r²SCAN predicts that zirconium rhodium iridium boride (Zr2Rh4Ir2B) in I4/mmm, no. 139 has an elastic constant C11 of 417 GPa, an elastic constant C12 of 163 GPa, an elastic constant C13 of 183 GPa, an elastic constant C33 of 409 GPa, an elastic constant C44 of 137 GPa and an elastic constant C66 of 110 GPa.

HSE gives Ba2InO3I in P4/nmm, no. 129 a calculated band-gap energy of 2.97 eV.

r2SCAN+rVV10 predicts that Cs6O2BrCl in R3 has a calculated band-gap energy of 1.01 eV.

r²SCAN gives Nowotny chimney-ladder Tc4Si7 an average Tc Bader charge of -0.52 e and an average Si Bader charge of 0.30 e.

r²SCAN predicts that HfNiRhZn intermetallic in I-4m2, no. 119 has a minimum Hf–Ni interatomic distance of 2.68 Å, a minimum Hf–Rh interatomic distance of 2.68 Å and a minimum Ni–Zn interatomic distance of 2.68 Å.

r²SCAN gives SrCa2Zn6 intermetallic in P6/mmm, no. 191 an electronic density of states at the Fermi level N(EF) of 0.60 per eV per atom.

r2SCAN+U predicts that lanthanum cobalt ruthenium oxide (La4Co3RuO12) in P-1, no. 2 has a cell volume per atom of 12.1 Å³/atom.

r2SCAN+rVV10 predicts that La4CBiTe in Cmcm, no. 63 has a La 5d electron count per atom (filled states) of 2.1, a La 4f electron count per atom (filled states) of 0.2, an occupied La 4f band center relative to the Fermi level of -1.72 eV, a C 2p electron count per atom (filled states) of 3.0, an occupied C 2p band center relative to the Fermi level of -2.15 eV and a Bi 6s electron count per atom (filled states) of 1.6.

r²SCAN predicts that La2RhAu3Zn4 intermetallic in P-4m2, no. 115 has a La 5d electron count per atom (filled states) of 2.3, an occupied La 5d band center relative to the Fermi level of -2.59 eV, a La 4f electron count per atom (filled states) of 0.2, an occupied La 4f band center relative to the Fermi level of -1.95 eV, a Rh 4d electron count per atom (filled states) of 8.7 and an occupied Rh 4d band center relative to the Fermi level of -2.12 eV.

r2SCAN+U gives Ni(NO3)2 in Pa-3, no. 205 a cell volume per atom of 11.3 Å³/atom. In the lab, it shows a volume of 10.85 Å³/atom (diffraction).

r2SCAN+rVV10 gives rubidium silver copper bromide (RbAg2CuBr4) in Pmn21, no. 31 an energy above the convex hull of 61 meV atom⁻¹, an energy of cohesion of 2.90 eV atom⁻¹ and a calculated density of 5.07 g/cc.

r²SCAN predicts that Y2InSi2 in P4/mbm has an Y 4d electron count per atom (filled states) of 2.2, an occupied Y 4d band center relative to the Fermi level of -2.65 eV, an In 5s electron count per atom (filled states) of 1.1, an occupied In 5s band center relative to the Fermi level of -6.27 eV, an In 5p electron count per atom (filled states) of 2.1 and an occupied In 5p band center relative to the Fermi level of -3.50 eV.

r²SCAN predicts that magnesium beryllium oxide (MgBeO2) in Pna21, no. 33 has a density of states effective mass for electrons of 0.44 mₑ, an effective density of states for electrons at T = 300 K of 7.2e+18 cm^-3, an energy separation to the next conduction band of 3.07 eV, a hole mass of 1.5 mₑ, a density-of-states mass md* for holes of 2.3 mₑ and an effective density of states at the valence band edge at 300 K of 8.7e+19 cm^-3.

r²SCAN predicts that LaZn in Pnma has a bare intraband plasma frequency ħω_p of 3.08 eV, a lowest unscreened intraband plasma energy over electric-field directions of 3.02 eV, a lowest-energy plasmon of 11.55 eV, a localized surface plasmon resonance quality factor −ε1/ε2 at 633 nm of 0.26, a total solar absorptance of an opaque surface of 39 % and a daylight transmittance of a 10 nm film of 20 %.

r2SCAN+rVV10 shifted to the HSE06 gap gives cesium bismuth zinc selenide (Cs2Bi2ZnSe5) in Pnma, no. 62 a calculated optical absorption onset relative to Eg of 0.12 eV, an E_onset (direct absorption, α = 10/μm) of 2.76 eV, a direct absorption coefficient at 589 nm of 0.00 per μm and an ideal solar cell efficiency for a 0.5 μm thick absorber with direct absorption only of 18.2 %.

r2SCAN+rVV10 predicts that Pt3Au3Te8 in R-3m has an avg. Im ε_inter for λ from 800 to 2500 nm of 28.